Calculated properties

Calculations on ordered GaSe0.5S0.5 [R3m] (ε_biax = -1% in the (0001) plane) with rev-vdW-DF2 yield an average volume per atom of 22.9 Å3/atom.
With r²SCAN+D3(BJ), we obtain for SiTe [Cmc21] (ε_biax = -1% in the (010) plane) an average volume per atom of 28.3 Å3/atom.
Calculations on ordered Ge0.25Si0.75C [P-4m2] (+1.5% [001] uniaxial strain) with GFN1-xTB (tight binding) yield an average volume per atom of 11.6 Å3/atom.
Calculations on NaSc2BiO6 [R3] (at 16 gigapascals) with SevenNet-0 (machine-learned potential) yield an average volume per atom of 11.8 Å3/atom.
Calculations on Li2RaSnSe4 [I-42m] with PET-MAD-S 1.6 (machine-learned potential) yield an average volume per atom of 28.8 Å3/atom.
With HSE06 hybrid DFT, we obtain for Ti6As [P-31m] an average volume per atom of 18.3 Å3/atom.
Calculations on ZnNi2Ga [Fm-3m] with N12 yield an average volume per atom of 11.7 Å3/atom.
With DFT (PBEsol), we obtain for Sc2CrS4 [C2/m] an average volume per atom of 18.0 Å3/atom.
Calculations on TaGa2Al [I4/mmm] with r²SCAN+SOC yield an average volume per atom of 15.5 Å3/atom.
Calculations on ordered TaNbGe0.5Si0.5 [P4mm] with LAK yield an average volume per atom of 17.2 Å3/atom.
Calculations on Ti2VRh [P4/mmm] with optPBE-vdW yield an average volume per atom of 15.0 Å3/atom.
Calculations on HfTiCu [P4/mmm] with HSE06 hybrid DFT yield an average volume per atom of 17.2 Å3/atom.
Calculations on Ag2IrNiCu2Al2 [P-4m2] with DFT (PBEsol) yield an average volume per atom of 13.5 Å3/atom.
With r2SCAN meta-GGA, we obtain for ZrTa5Pt2 [P-4m2] an average volume per atom of 17.6 Å3/atom.
Calculations on Al6GaSb3As4 [R3m] with r2SCAN meta-GGA yield an average volume per atom of 25.6 Å3/atom.
Calculations on ordered YSc0.5Al0.5N2 [Pmmm] with vdW-DF3-opt2 yield an average volume per atom of 12.5 Å3/atom.
Calculations on Mg2Pb3S3Se2 [R-3m] (ε_biax = +1% in the (10-10) plane) with MACE-MPA-0 (machine-learned potential) yield an average volume per atom of 24.9 Å3/atom.
Calculations on NiCoS2 [P-4m2] with DFT-LDA yield an average volume per atom of 14.2 Å3/atom.
Calculations on Ti4ZrV3Ge4 [I-42m] with r2SCAN meta-GGA yield an average volume per atom of 15.8 Å3/atom.
Calculations on MgPd5 [Cmmm] (at 4.5 gigapascals) with vdW-DF-cx yield an average volume per atom of 14.5 Å3/atom.
With MS-PBEl, we obtain for Y2CoPtB [P4/mmm] (+3% biaxial strain in the (110) plane) an average volume per atom of 19.1 Å3/atom.
Calculations on TiNbRu3Ga [Amm2] (-1.5% [001] uniaxial strain) with HSEsol yield an average volume per atom of 14.0 Å3/atom.
With r2SCAN meta-GGA, we obtain for AgC2N3 [Pnma] (ε_biax = -1% in the (001) plane) an average volume per atom of 14.6 Å3/atom. Experimentally, unstrained AgC2N3 (Pnma) has a volume of 14.53 Å³/atom (diffraction).
Calculations on CoB [Pnma] with DFT (PBEsol) yield an average volume per atom of 7.5 Å3/atom. Measurements on it find a volume of 7.86 Å³/atom (diffraction).